Formula	Space group	Case	Method	Remark	Result	experiment
Sr2GaTaO6	I4/m	-	GGA-PBE	-	length of lattice vector a 5.619 Å; c-axis lattice parameter 8.025 Å; crystallographic density Dx 6.840 g/cc; nearest-neighbor distance averaged over all atoms 2.129 Å; d_min(O–first shell) 1.997 Å; maximum distance from O to its first-shell neighbors 2.015 Å	a = 5.575, c = 7.895 Å (298 K, diffraction)
ScGeSbTe4	R3m, no. 160	-1% biaxial strain in the (0001) plane	r²SCAN+rVV10	-	length of lattice vector a 4.130 Å; c-axis lattice parameter 42.36 Å; crystallographic density Dx 5.968 g/cc; nearest-neighbor distance averaged over all atoms 2.885 Å; d_min(Sb–first shell) 2.935 Å; maximum distance from Sb to its first-shell neighbors 3.249 Å	-
SnReSe4	P3m1	at 1.5 GPa	rev-vdW-DF2	-	length of lattice vector a 3.667 Å; c-axis lattice parameter 11.66 Å; crystallographic density Dx 7.588 g/cc; nearest-neighbor distance averaged over all atoms 2.622 Å; d_min(Sn–first shell) 2.687 Å; maximum distance from Sn to its first-shell neighbors 2.695 Å	-
HfTiSi2	Pmn2_1, no. 31	-	GGA-PBEsol	-	length of lattice vector a 3.687 Å; cell length b 6.641 Å; c-axis lattice parameter 5.098 Å; crystallographic density Dx 7.516 g/cc; nearest-neighbor distance averaged over all atoms 2.513 Å; d_min(Hf–first shell) 2.655 Å	-
TiSi2O6	C222, no. 21	at 4 GPa	GGA-PBE	-	length of lattice vector a 5.138 Å; cell length b 9.357 Å; c-axis lattice parameter 5.829 Å; crystallographic density Dx 2.370 g/cc; nearest-neighbor distance averaged over all atoms 1.645 Å	-
PdCo	R-3m	-0.75% biaxial strain in the (0001) plane	GGA-PBEsol	not the ground state	length of lattice vector a 2.624 Å; c-axis lattice parameter 12.69 Å; crystallographic density Dx 10.88 g/cc; nearest-neighbor distance averaged over all atoms 2.602 Å; d_min(Co–first shell) 2.602 Å; maximum distance from Co to its first-shell neighbors 2.624 Å	-
MgZnO2	Cm, no. 8	-2% biaxial strain in the (001) plane	GGA-PBEsol	-	length of lattice vector a 16.53 Å; cell length b 3.203 Å; c-axis lattice parameter 5.272 Å; crystallographic density Dx 4.343 g/cc; nearest-neighbor distance averaged over all atoms 1.955 Å; d_min(O–first shell) 1.945 Å	-
LiFe6Ge4	R-3m, no. 166	-	GGA-PBE	-	length of lattice vector a 5.015 Å; c-axis lattice parameter 19.65 Å	a = 5.052, c = 19.675 Å (powder X-ray diffraction)
Zn4GeSiO8	I-4, no. 82	-	GGA-PBEsol	-	length of lattice vector a 7.085 Å; c-axis lattice parameter 6.541 Å; crystallographic density Dx 4.958 g/cc; nearest-neighbor distance averaged over all atoms 1.778 Å; d_min(Ge–first shell) 1.762 Å; maximum distance from Ge to its first-shell neighbors 1.762 Å	-
CsKNO8I	I-4m2, no. 119	-	GGA-PBE	-	length of lattice vector a 5.835 Å; c-axis lattice parameter 13.78 Å; crystallographic density Dx 3.121 g/cc; nearest-neighbor distance averaged over all atoms 1.818 Å; d_min(Cs–first shell) 3.221 Å; maximum distance from Cs to its first-shell neighbors 3.398 Å	-
orthorhombic InS	-	-	GGA-PBEsol	-	length of lattice vector a 4.383 Å; cell length b 10.68 Å; c-axis lattice parameter 3.949 Å; crystallographic density Dx 5.279 g/cc; nearest-neighbor distance averaged over all atoms 2.516 Å; d_min(S–first shell) 2.516 Å	a = 4.451, b = 10.65, c = 3.946 Å (orthorhombic, single crystal, 275 K, single-crystal X-ray diffraction, on the paper's own axes), density = 5.18 g/cm³
marcasite-type OsP2	-	+1% uniaxial strain along [100]	GGA-PBEsol	-	length of lattice vector a 5.145 Å; cell length b 5.875 Å; c-axis lattice parameter 2.901 Å; crystallographic density Dx 9.550 g/cc; nearest-neighbor distance averaged over all atoms 2.283 Å; d_min(Os–first shell) 2.341 Å	OsP2 (Pnnm): a = 5.101, b = 5.902, c = 2.918 Å (on the paper's own axes); unstrained OsP2 (Pnnm): density = 9.541 g/cm³ (x-ray)
LiPd2Sn	Fm-3m, no. 225	-	GGA-PBEsol	-	length of lattice vector a 6.253 Å; crystallographic density Dx 9.194 g/cc; nearest-neighbor distance averaged over all atoms 2.708 Å	a = 6.264 Å (Heusler L21, 300 K, powder XRD)
Sn4Ge7Si	P3m1, no. 156	-0.8% biaxial strain in the (0001) plane	LDA	-	length of lattice vector a 4.100 Å; c-axis lattice parameter 20.76 Å; crystallographic density Dx 5.557 g/cc; nearest-neighbor distance averaged over all atoms 2.511 Å; d_min(Sn–first shell) 2.557 Å; maximum distance from Sn to its first-shell neighbors 2.700 Å	-
HfWCN	R3m, no. 160	-	GGA-PBE	-	length of lattice vector a 3.168 Å; c-axis lattice parameter 15.50 Å; crystallographic density Dx 14.36 g/cc; nearest-neighbor distance averaged over all atoms 2.208 Å; d_min(Hf–first shell) 2.246 Å; maximum distance from Hf to its first-shell neighbors 2.282 Å	-
Ag5NiSn2	Pmmn, no. 59	-	GGA-PBEsol	-	length of lattice vector a 4.651 Å; cell length b 5.746 Å; c-axis lattice parameter 10.27 Å; crystallographic density Dx 10.11 g/cc; nearest-neighbor distance averaged over all atoms 2.808 Å; d_min(Ag–first shell) 2.791 Å	-